Compound; Symmetry; Case; Functional; Result; observed
tetragonal SrTiO3; I4/mcm; Zr substituting for Sr, 1 in 8; HSE06; "calculated widest gap near the Fermi level 3.907 eV; calculated gap between filled and empty levels 0.000 eV"; undoped SrTiO3 (perovskite, I4/mcm): band gap = 3.26 eV (single crystal, 3 K, optical absorption)
Ag₂Al₂SSe₃; C2; sulfur-site iodine, 1 in every 4 substituted; r²SCAN; "calculated widest gap near the Fermi level 1.800 eV; calculated gap between filled and empty levels 0.000 eV"; -
MgCd₃Zn₂Se₆; P3m1; -; HSE06; "calculated widest gap near the Fermi level 1.802 eV; calculated gap between filled and empty levels 1.802 eV"; -
Mg3Zn5O8; Fmm2; Cu substituting for Mg (site 2 of 2), 1 in 6; HSE12; "calculated widest gap near the Fermi level 3.544 eV; calculated gap between filled and empty levels 3.544 eV; net spin moment of the cell 1 μB; largest spin moment on one atom 0.790 μB"; -